Q: What does rVV10 give for C6H8N2O4S (space group P2_1/m, no. 11)?
A: The V/N is 10 Å3/atom.

Q: What does G0W0+BSE give for molybdenum fluoride (MoF6) (space group Im-3m, no. 229) (at 6 GPa)?
A: The lowest direct exciton binding energy is 4.098 eV, the excitation energy of the lowest-lying bright excitonic state is 5.096 eV and the 589 nm refractive index with excitonic contributions included is 1.543.

Q: What does G0W0+BSE give for monoclinic Ba2BiTaO6 (+0.75% uniaxial strain along [001])?
A: The median optical excitation energy is 6.513 eV.

Q: What does PBEsol+DMFT give for Pt2Ni intermetallic (space group C2/m, no. 12)?
A: The largest long-lived d-shell local moment in the paramagnetic state is 0.376 Bohr magnetons, the instantaneous d-shell moment (maximum over sites) is 1.054 Bohr magnetons and the quasiparticle mass enhancement is 1.550.

Q: What does HSEsol give for TiIr intermetallic (space group P4/mmm, no. 123) (+0.8% uniaxial strain along [110])?
A: The V/N is 14 Å3/atom.
In the lab, unstrained TiIr (P4/mmm) shows a volume of 15.21 Å³/atom (diffraction).

Task: estimate the r²SCAN result for Nb3VAs4Te4 (space group C2, no. 5) (at 8 GPa).
Answer: net spin moment 0.2 μ_B/atom

Q: What does HSE06 give for Zn3Ga2Se6 (space group R3) (-2% biaxial strain in the (10-10) plane)?
A: The calculated min. direct gap is 2.251 eV.

Q: What does r²SCAN give for Ir2AgZn5 intermetallic (space group I4/mmm, no. 139) (remark: doubtful: it includes the strain energy of another functional's geometry)?
A: The formation energy per atom is -0.1 eV atom⁻¹.